Within MACE-MPA-0+D3(BJ) (machine-learned potential), Lu2TaNbO8 (space group P2) is found to have a bulk modulus of 153 GPa.
Ga2AlPSb2 (space group P3m1) (+1.5% uniaxial strain along [1-100]) was studied in PBEsol, where its volume equals 26 Å³/atom.
Within HSE06, AgAl2BaSi (space group Imm2, orthorhombic) (remark: doubtful: it includes the strain energy of another functional's geometry) is found to have a formation energy of -0.3 eV/atom.
Within r²SCAN, LiTl2GaF6 (space group P-3m1) is found to have a mean electron effective mass of 0.56 m_e.
AgGa2LiS4 (space group I-42m, tetragonal) was studied in WC (remark: without LO-TO splitting), where its highest zone-center phonon frequency equals 411 cm-1.
Within PET-OMAD-S+D3(BJ) (machine-learned potential), Zn3Se2Te (space group C222) (remark: without LO-TO splitting) is found to have a highest zone-center phonon frequency of 227 cm-1.
LiZnAs (space group P4/nmm) was studied in PBEsol, where its lowest optical phonon at the zone centre (negative if imaginary) equals 72.06 cm⁻¹.
P2ScTi (space group I41/amd, tetragonal) was studied in r2SCAN+SOC, where its formation energy equals -1.4 eV/atom.
Within HSE06, AgLaOSe (space group P4/nmm, tetragonal) is found to have a lattice constant a of 4.129 Å, a lattice constant c of 9.398 Å, a density of 7.083 g/cm³ and a mean distance to the nearest neighbour of 2.575 Å. Experimentally, it has a = 4.125, c = 9.3 Å.
Within rVV10, SnTe (space group Pnma, orthorhombic) ((100) plane strained biaxially by -1%) (remark: without LO-TO splitting) is found to have a highest zone-center phonon frequency of 130 cm-1.
Al3AsIn4P6 (space group Cm, monoclinic) (lattice fixed to that of In4Al3P6Sb) was studied in HISS+SOC, where its calculated smallest direct gap equals 2.377 eV.
AlBiSe (space group P21/m, monoclinic) (uniaxial [010] strain of +2.4%) was studied in rVV10, where its volume equals 31 Å³/atom.
InAl2BAs4 (space group Amm2) was studied in PBEsol, where its bulk modulus equals 72 GPa.
Bi2Li2O2SSe (space group P4mm, tetragonal) was studied in rVV10, where its elastic constant C33 equals 84.95 GPa, its elastic constant C44 equals 22.72 GPa, its Poisson's ratio (Hill average) equals 0.294, its longitudinal speed of sound in a polycrystal equals 3.973 km/s, its transverse speed of sound in a polycrystal equals 2.145 km/s and its elastic Debye temperature equals 273.6 K.
Within HSE06, CaO3Pd (space group R-3, rhombohedral) is found to have a formation energy of -1.5 eV/atom.
gray Se (uniaxial [1-100] strain of +1.5%) was studied in MACE-MPA-0+D3(BJ) (machine-learned potential), where its lowest optical phonon at the zone centre (negative if imaginary) equals 83.30 cm⁻¹.
CuLaOS (space group Cmme, orthorhombic) was studied in PBEsol (remark: without LO-TO splitting), where its highest zone-center phonon frequency equals 468 cm-1.
Within HSE06, Cu4S3Se3Zr2 (space group Cm, monoclinic) ((001) plane strained biaxially by -3%) is found to have a calculated band gap of 1.0 eV.
AlGa3P2Sb2 (space group Cmm2, orthorhombic) was studied in PBEsol, where its lowest optical phonon at the zone centre (negative if imaginary) equals 61.69 cm⁻¹, its mean lattice thermal conductivity at 300 K equals 18.72 W/(m K) and its mean lattice thermal conductivity at 300 K with a single isotope of each element equals 19.16 W/(m K).
Within PET-OMat-S (machine-learned potential), Fe5Hf (space group F-43m, cubic) (uniaxial [110] strain of +1.2%) (remark: without LO-TO splitting) is found to have a highest zone-center phonon frequency of 385 cm-1.
Within TPSS, MgPd3Sc2 (space group P4/mmm, tetragonal) (uniaxial [110] strain of +1.2%) (remark: doubtful) is found to have a density of states within about 0.2 eV of the Fermi level of 0.496 states/eV per atom.
Within HISS+SOC, As2Ca2CsRb (space group P4mm, tetragonal) is found to have a calculated band gap of 2.2 eV.
Within r²SCAN, O4ScV (space group Cmcm, orthorhombic) is found to have a calculated smallest direct gap of 3.423 eV. In experiments on O4ScV (I41/amd), the optical gap is 3.49 eV (77 K, lowest band of the luminescence excitation spectrum).
Within HISS, C3Ga4 (space group R-3m, rhombohedral) ((0001) in-plane biaxial strain of +1.6%, no out-of-plane cell relaxation) is found to have a calculated smallest direct gap of 2.629 eV, an energy relative to the unstrained cell of 9.047 meV/atom and a mean in-plane stress, positive in tension of 7.222 GPa.